Within PBE+D3(BJ), zirconium silicon telluride (ZrSiTe) (P4/nmm) is found to have a K0 of 78 GPa. When it is measured, the bulk modulus is 40.9 GPa (single crystal, high-pressure single-crystal X-ray diffraction). InGaSb2 (P3m1) was studied in PET-OMat-S+D3(BJ) (machine-learned potential), where its K0 equals 43 GPa. In2GaAlO6 (R3) was studied in PBE, where its K0 equals 163 GPa. Within PET-OMAD-S (machine-learned potential), ordered Hf0.5Ti0.5Ge (Pmma) is found to have a K0 of 122 GPa.